According to PBEsol, La2AgSn3 intermetallic (space group Cm, #8) has a softest optical mode frequency at q = 0 (negative if unstable) of 57.13 cm⁻¹, an electron-phonon coupling constant λ of 0.379 and an electronic mean free path at room temperature of 4.447 nm.
According to r2SCAN, platinum aluminum germanide (PtAlGe) (space group F-43m, #216) has a softest optical mode frequency at q = 0 (negative if unstable) of 167.8 cm⁻¹.
At the r²SCAN+D3(BJ)-ATM level, cesium hexafluoroaurate (CsAuF6) (space group R-3, #148) shows a softest optical mode frequency at q = 0 (negative if unstable) of 68.91 cm⁻¹, an average electronic part of the relative permittivity of 2.476, a n_avg (long-wavelength limit, mean over directions) of 1.573 and an optical anisotropy Δn (ne − no) of 0.013.
According to HSE06, YZrIr2Al intermetallic (space group I-4m2, #119) (+2.4% axial strain in the [001] direction) has a softest optical mode frequency at q = 0 (negative if unstable) of 89.01 cm⁻¹.
According to PET-OMat-S (machine-learned potential), Cr2Ni intermetallic (space group Fd-3m, #227) (using the Cr2Ir cell parameters) has a softest optical mode frequency at q = 0 (negative if unstable) of 108.8 cm⁻¹.
At the r2SCAN level, AlBN2 (space group P-4m2, #115) (biaxial ε∥ = +0.75%, (110) plane) shows a softest optical mode frequency at q = 0 (negative if unstable) of 439.9 cm⁻¹, an average lattice thermal conductivity at room temperature of 89.53 W m-1 K-1, a phonon thermal conductivity perpendicular to the c-axis at room temperature of 95.48 W m-1 K-1, a lattice thermal conductivity κL along c at room temperature of 77.65 W m-1 K-1 and a κl,avg (300 K, no isotope scattering) of 91.83 W m-1 K-1.
According to r²SCAN+D3(BJ), strontium bismuth selenide (Sr3Bi2Se6) (space group R-3m, #166) (-1.5% [1-100] uniaxial strain, lateral dimensions fixed) has a softest optical mode frequency at q = 0 (negative if unstable) of 23.19 cm⁻¹.
At the MACE-MPA-0+D3(BJ) (machine-learned potential) level, rubidium silver bromide (RbAgBr2) (space group P4/nmm, #129) shows a softest optical mode frequency at q = 0 (negative if unstable) of 18.30 cm⁻¹.
According to PBEsol, scandium zirconium nitride (Sc2Zr3N4) (space group P-3m1, #164) has a softest optical mode frequency at q = 0 (negative if unstable) of 49.19 cm⁻¹.
According to r2SCAN, BeZnSi2P4 (space group I-4, #82) has a softest optical mode frequency at q = 0 (negative if unstable) of 142.2 cm⁻¹, an average lattice thermal conductivity at room temperature of 39.71 W m-1 K-1, a phonon thermal conductivity perpendicular to the c-axis at room temperature of 40.15 W m-1 K-1, a lattice thermal conductivity κL along c at room temperature of 38.84 W m-1 K-1 and a κl,avg (300 K, no isotope scattering) of 42.64 W m-1 K-1.
According to HSE06, LaPdBi2 intermetallic (space group P4/nmm, #129) has a softest optical mode frequency at q = 0 (negative if unstable) of 21.84 cm⁻¹.
According to HSE06, HfFe5 intermetallic (space group F-43m, #216) has a softest optical mode frequency at q = 0 (negative if unstable) of 156.0 cm⁻¹.
At the r2SCAN level, AgAlSTe (space group I212121, #24) shows a softest optical mode frequency at q = 0 (negative if unstable) of 12.42 cm⁻¹, an average lattice thermal conductivity at room temperature of 0.468 W m-1 K-1 and a κl,avg (300 K, no isotope scattering) of 0.468 W m-1 K-1.
According to HSE06+D3, BSeCl (space group Amm2, #38) (+2% [010] uniaxial strain, lateral dimensions fixed) has a softest optical mode frequency at q = 0 (negative if unstable) of 52.28 cm⁻¹.
At the rev-vdW-DF2 level, r-boron nitride (+1% axial strain in the [11-20] direction) shows a softest optical mode frequency at q = 0 (negative if unstable) of 742.5 cm⁻¹, an average lattice thermal conductivity at room temperature of 292.9 W m-1 K-1, a phonon thermal conductivity perpendicular to the c-axis at room temperature of 435.0 W m-1 K-1 and a κl,avg (300 K, no isotope scattering) of 342.8 W m-1 K-1. When unstrained BN (F-43m) is measured, the thermal conductivity is 760 W/(m K) (300 K). When unstrained BN (hexagonal, P63/mmc) is measured, the thermal conductivity is 585 W/(m K) (in the basal plane, bulk, boron-10 isotopically enriched).
At the MACE-MPA-0 (machine-learned potential) level, CuCoZnGa intermetallic (space group F-43m, #216) shows a softest optical mode frequency at q = 0 (negative if unstable) of 141.9 cm⁻¹.
At the PBEsol level, ScAl2Ga2N5 (space group R3m) shows a softest optical mode frequency at q = 0 (negative if unstable) of 75.61 cm⁻¹, an average electronic part of the relative permittivity of 5.750, a n_avg (long-wavelength limit, mean over directions) of 2.398 and an optical anisotropy Δn (ne − no) of -0.066.
At the HSE06 level, PbSi4C (space group Imm2, #44) shows a softest optical mode frequency at q = 0 (negative if unstable) of 64.28 cm⁻¹.
According to r2SCAN, strontium manganese lead telluride (Sr2MnPbTe4) (space group P2/m, #10) has a softest optical mode frequency at q = 0 (negative if unstable) of 41.65 cm⁻¹.
At the r2SCAN level, NiAs-type PtSn (space group P63/mmc) (+1.5% biaxial strain in the (0001) plane) shows a softest optical mode frequency at q = 0 (negative if unstable) of 64.97 cm⁻¹.
According to PBEsol, SnHg2TeSSe (space group P21, #4) has a softest optical mode frequency at q = 0 (negative if unstable) of 22.78 cm⁻¹.
At the r2SCAN level, Cu2In (space group Cmcm) (at 2 GPa) shows a softest optical mode frequency at q = 0 (negative if unstable) of 90.23 cm⁻¹.
According to MACE-MPA-0 (machine-learned potential), Ru2Cu3 intermetallic (space group I4/mmm, #139) has a softest optical mode frequency at q = 0 (negative if unstable) of 84.96 cm⁻¹.
According to SevenNet-0+D3(BJ) (machine-learned potential), cesium lanthanum sulfide (CsLaS2) (space group R-3m, #166) (using the CsErS2 cell parameters) has a softest optical mode frequency at q = 0 (negative if unstable) of 69.63 cm⁻¹.